{"formula": "RbCePo2", "sg": "P63/mmc", "xc": "hybrid DFT (HSE06)", "computed smallest direct gap [eV]": 1.98}
{"formula": "LiNaTe", "sg": "Pnma", "xc": "hybrid DFT (HSE06)", "computed smallest direct gap [eV]": 3.23, "computed E_g (with SOC) [eV]": 2.98, "computed direct gap E_g,dir with spin-orbit coupling included [eV]": 2.98}
{"formula": "NaO₇V₃", "sg": "C2", "xc": "hybrid DFT (HSE06)", "computed smallest direct gap [eV]": 2.36}
{"formula": "AcKO₈S₂", "sg": "P1̄", "xc": "hybrid DFT (HSE06)", "computed smallest direct gap [eV]": 7.90, "computed E_g (with SOC) [eV]": 7.88, "computed direct gap E_g,dir with spin-orbit coupling included [eV]": 7.90}
{"formula": "C₁₀H₁₄ClNO₃", "sg": "P2₁", "xc": "r2SCAN+rVV10", "computed smallest direct gap [eV]": 3.83}
{"formula": "BCsFeO₁₁P₃", "sg": "Pnma", "xc": "hybrid DFT (HSE06)", "computed smallest direct gap [eV]": 4.19}
{"formula": "Ba2Sm2Fe4O11", "sg": "Cmmm", "xc": "hybrid DFT (HSE06)", "remark": "4f levels left out", "computed smallest direct gap [eV]": 3.63}
{"formula": "BaHg2F6", "sg": "P-31m", "xc": "hybrid DFT (HSE06)", "computed smallest direct gap [eV]": 4.41, "computed E_g (with SOC) [eV]": 4.03, "computed direct gap E_g,dir with spin-orbit coupling included [eV]": 4.23}
{"formula": "CdMg₂N₄W", "sg": "Pmn2₁", "xc": "hybrid DFT (HSE06)", "computed smallest direct gap [eV]": 3.93, "computed E_g (with SOC) [eV]": 3.56, "computed direct gap E_g,dir with spin-orbit coupling included [eV]": 3.93}
{"formula": "Sr2PtO4", "sg": "Pbam", "xc": "hybrid DFT (HSE06)", "computed smallest direct gap [eV]": 2.72, "computed E_g (with SOC) [eV]": 2.54, "computed direct gap E_g,dir with spin-orbit coupling included [eV]": 2.81}
{"formula": "Br₂O₄Pb₃Po", "sg": "Amm2", "xc": "hybrid DFT (HSE06)", "computed smallest direct gap [eV]": 2.97, "computed E_g (with SOC) [eV]": 2.27, "computed direct gap E_g,dir with spin-orbit coupling included [eV]": 2.71}
{"formula": "Ag₆RaSe₄", "sg": "I4/mmm", "xc": "hybrid DFT (HSE06)", "computed smallest direct gap [eV]": 0.17, "computed E_g (with SOC) [eV]": 0.06, "computed direct gap E_g,dir with spin-orbit coupling included [eV]": 0.06}
{"formula": "La₃PaS₇", "sg": "Cmcm", "xc": "r2SCAN+rVV10", "computed smallest direct gap [eV]": 1.63, "computed E_g (with SOC) [eV]": 1.44}
{"formula": "CI₂Lu₂", "sg": "R3̄m", "xc": "hybrid DFT (HSE06)", "computed smallest direct gap [eV]": 1.75, "computed E_g (with SOC) [eV]": 0.76, "computed direct gap E_g,dir with spin-orbit coupling included [eV]": 1.69}
{"formula": "H₂O₂PRb", "sg": "Pnma", "xc": "hybrid DFT (HSE06)", "computed smallest direct gap [eV]": 6.83, "computed E_g (with SOC) [eV]": 6.78}
{"formula": "wurtzite MgO", "sg": "P63mc", "xc": "hybrid DFT (HSE06)", "computed smallest direct gap [eV]": 5.15, "computed E_g (with SOC) [eV]": 5.15, "experimental value": "MgO (Fm-3m): band gap = 7.7 eV (approximate), band gap = 7.8 eV"}
{"formula": "Na4IrO4", "sg": "I4/m", "xc": "hybrid DFT (HSE06)", "computed smallest direct gap [eV]": 2.42}
{"formula": "CdCl₄In₂", "sg": "Pbam", "xc": "hybrid DFT (HSE06)", "computed smallest direct gap [eV]": 2.20, "computed E_g (with SOC) [eV]": 2.18}
{"formula": "GeMgNa₂O₄", "sg": "Pc", "xc": "GW (G0W0@r2SCAN)", "computed smallest direct gap [eV]": 6.73, "quasiparticle weight at the valence band maximum": 0.78, "quasiparticle renormalization factor Z at the CBM": 0.86, "computed E_g (with SOC) [eV]": 6.61, "computed direct gap E_g,dir with spin-orbit coupling included [eV]": 6.73}
{"formula": "Ac2H2TeS", "sg": "P-3m1", "xc": "hybrid DFT (HSE06)", "computed smallest direct gap [eV]": 2.80, "computed E_g (with SOC) [eV]": 2.55, "computed direct gap E_g,dir with spin-orbit coupling included [eV]": 2.55}
{"formula": "NbAsO4", "sg": "Pna21", "xc": "hybrid DFT (HSE06)", "computed smallest direct gap [eV]": 4.20, "computed E_g (with SOC) [eV]": 4.14}
{"formula": "BiOF", "sg": "R-3m", "xc": "hybrid DFT (HSE06)", "computed smallest direct gap [eV]": 4.43, "computed E_g (with SOC) [eV]": 3.94, "computed direct gap E_g,dir with spin-orbit coupling included [eV]": 4.09, "experimental value": "BiOF (P4/nmm): band gap = 3.6 eV (direct); BiOF (matlockite (PbFCl) type, P4/nmm): band gap = 3.6 eV"}
{"formula": "EuHfNaNbO₆", "sg": "F4̄3m", "xc": "DFT (r2SCAN)", "computed smallest direct gap [eV]": 0.09, "computed E_g (with SOC) [eV]": 0.00}
{"formula": "CoO₅PZn", "sg": "P1̄", "xc": "hybrid DFT (HSE06)", "computed smallest direct gap [eV]": 2.73}